| crystal | symmetry | experimental value | functional | compression modulus [GPa] |
|---|---|---|---|---|
| Hf5Sn2 | Cmcm | - | r²SCAN+rVV10 | 115 |
| TlSn2Se3 | Immm | - | r²SCAN+rVV10 | 51 |
| Mg4Mo2O9 | C2/c | - | r²SCAN+U | 156 |
| Ni2CuB | C2/m | - | r2SCAN | 209 |
| PrRu2Al10 | Cmcm | - | r2SCAN | 121 |
| Ta2Nb3Mo2 | I4mm | - | r2SCAN | 207 |
| In3AsP2 | Cc | - | r2SCAN | 65 |
| YAsTe | Pnma | - | r2SCAN | 68 |
| La2Y2O | P4/mmm | - | r2SCAN | 54 |
| Ag2MgGeS4 | I-42m | - | r2SCAN | 61 |
| CuSc5S8 | F-43m | - | r2SCAN | 80 |
| monoclinic magnesium tungstate | - | bulk modulus = 160 GPa (wolframite, powder, high-pressure x-ray diffraction) | r²SCAN+rVV10 | 155 |